Within HSEsol, Sn2BaS5 (Pccn) is found to have a theoretical band gap of 2.58 eV. Experimentally, Sn2BaS5 (orthorhombic) has a band gap of 2.35 eV (single crystal, approximate value). calomel (HgCl) (structure relaxed with r2SCAN+rVV10) was studied in LC-ωPBE, where its theoretical band gap equals 8.22 eV. In experiments on it, the band gap is 3.5 eV. Within HSEsol, spodumene (AlLiSi2O6) is found to have a theoretical band gap of 7.58 eV. NaInSe2 (R-3m) was studied in r²SCAN0, where its theoretical band gap equals 2.84 eV. Within DFT-HSE06, Rb3Ti3O20P5 (Pca21) is found to have a theoretical band gap of 4.39 eV. Experiment gives it a band gap of 3.54 eV (orthorhombic, UV-Vis diffuse reflectance). rhombohedral GeTe was studied in MS2, where its theoretical band gap equals 0.35 eV. When GeTe (R3m) is measured, the optical gap is 0.5 eV. antifluorite Na2Se (Fm-3m) (structure relaxed with r2SCAN+rVV10) was studied in LC-ωPBE, where its theoretical band gap equals 7.63 eV. TaCaO2N (Pmc21) was studied in optB88-vdW, where its theoretical band gap equals 1.68 eV. In the lab, TaCaO2N (orthorhombic perovskite, Pnma) shows a band gap of 2.47 eV (powder, UV-vis diffuse reflectance). KH3Se2O6 (Pbcn) was studied in DFT-HSE06, where its theoretical band gap equals 6.47 eV. Experimentally, KH3Se2O6 (Pbcn) has an optical gap of 4.88 eV (single crystal, 293 K, optical absorption edge). Tl3PS4 (Pnma) was studied in HSE06, corrected for spin-orbit coupling, where its theoretical band gap equals 2.79 eV. Experiment gives it a band gap of 2.0 eV (from S K emission and absorption edges, error 0.2 eV, X-ray emission and absorption). ilmenite NiTiO3 (R-3) (on the r2SCAN+U structure) was studied in B3LYP, where its theoretical band gap equals 4.35 eV. VCu2RbS4 (Ama2) was studied in r²SCANh, where its theoretical band gap equals 1.98 eV. Measurements on it find a band gap of 1.45 eV (optical measurement). monoclinic CaSi2O5 was studied in B3LYP, where its theoretical band gap equals 7.12 eV. Within DFT-PBEsol, brucite MgO2H2 is found to have a theoretical band gap of 4.38 eV. mcconnellite (CrCuO2) was studied in PBE+D3, where its theoretical band gap equals 1.34 eV. When CrCuO2 (R-3m) is measured, the band gap is 3.2 eV. orthorhombic HfSrO3 (Pnma) (using the r²SCAN-relaxed structure) was studied in G₀W₀@r²SCAN, where its theoretical band gap equals 6.54 eV. In experiments on HfSrO3 (Pnma), the band gap is 6.1 eV (film, spectroscopic ellipsometry). Within r²SCAN+rVV10, NaCl-type LiH is found to have a theoretical band gap of 3.59 eV. Within HISS, pyrophanite (TiMnO3) (at the r2SCAN+U geometry) is found to have a theoretical band gap of 4.36 eV. ThOS (P4/nmm) was studied in BEEF-vdW, where its theoretical band gap equals 1.32 eV. In experiments on it, the band gap is 2.22 eV (single crystal, single-crystal optical absorption). chalcopyrite AlCuS2 (using the r²SCAN-relaxed structure) was studied in HSE06 with spin-orbit coupling, where its theoretical band gap equals 3.16 eV. When it is measured, the band gap is 3.5 eV (optical absorption and thermoreflectance). Ba4B11O20F (Cmc21) (using the r²SCAN-relaxed structure) was studied in G₀W₀@r²SCAN, plus r²SCAN's shift by spin-orbit coupling, where its theoretical band gap equals 8.02 eV. Cs5P5Se12 (P-4) was studied in revPBE+D3, where its theoretical band gap equals 1.44 eV. In the lab, it shows an optical gap of 2.17 eV (approximate absorption edge). layered perovskite TiSr2O4 (using the r²SCAN-relaxed structure) was studied in r²SCANh, where its theoretical band gap equals 3.26 eV. In experiments on it, the band gap is 3.25 eV (powder, photoelectrochemical photocurrent spectrum). Ag2NbS8P2 (Pnma) was studied in r²SCAN+rVV10, where its theoretical band gap equals 1.84 eV. Within r²SCAN with spin-orbit coupling, BaV2O6·H2O (P212121) (using the r²SCAN-relaxed structure) is found to have a theoretical band gap of 3.53 eV. Within r²SCAN+rVV10, zircon-type LuPO4 (I41/amd) is found to have a theoretical band gap of 6.87 eV. Measurements on LuPO4 (I41/amd) find a band gap of 8.27 eV (approximate value). Within B3LYP, Ag7PbP3S12 (P21/c) (remark: it relaxed far from the starting structure) is found to have a theoretical band gap of 3.08 eV. In the lab, Ag7PbP3S12 (monoclinic) shows a band gap of 2.09 eV. Cs2SnI6 (Fm-3m) was studied in r²SCAN+rVV10, where its theoretical band gap equals 0.26 eV. tetragonal AuCsCl3 perovskite (I4/mmm) was studied in DFT-HSE06, where its theoretical band gap equals 1.89 eV. SrCrO4 (P21/c) was studied in r²SCANh, where its theoretical band gap equals 4.05 eV. Experimentally, SrCrO4 (P21/c) has a band gap of 2.44 eV (powder, UV-visible diffuse reflectance). Within r²SCANh, Ta2Sn2O7 (Fd-3m) (using the r²SCAN-relaxed structure) is found to have a theoretical band gap of 2.23 eV. LiCsSO4 (Pnma) was studied in DFT-r2SCAN, where its theoretical band gap equals 6.10 eV.